Simulation summary

Q: What does HSE06 give for the (010) surface of KCl2 (space group C2/m) (8.6 Å film)?
A: The computed band gap is 3.58 eV.

Q: What does HSE06@PBE give for a nanosheet of Ga2SSe (space group R3m) (thickness 1 layer)?
A: The computed band gap is 3.12 eV.

Q: What does HISS give for Ge2NbSi4W2 (space group I4mm)?
A: The computed band gap is 0.00 eV.

Q: What does PBEsol give for the (101) surface of Pb2SSe (space group P4/nmm) (12.3 Å film)?
A: The computed band gap is 0.62 eV.
In experiments on bulk PbS0.5Se0.5 (alloy, Fm-3m), the band gap is 0.33 eV (300 K).